| crystal | space group | case | method | volume per atom [Å³/atom] | experiment |
|---|---|---|---|---|---|
| BiInNi2O6 | R3 | - | GGA-PBEsol | 10.7 | - |
| wurtzite LiBr | P63mc | - | GGA-PBEsol | 24.5 | LiBr (Fm-3m): volume 20.81 Å³/atom (diffraction) |
| wurtzite InN | - | -0.75% biaxial strain parallel to (10-10) | GGA-PBE | 15.8 | unstrained InN (P63mc): volume 15.39 Å³/atom (diffraction) |
| GeSb2S2Te2 | Imm2 | - | GGA-PBE | 31.5 | - |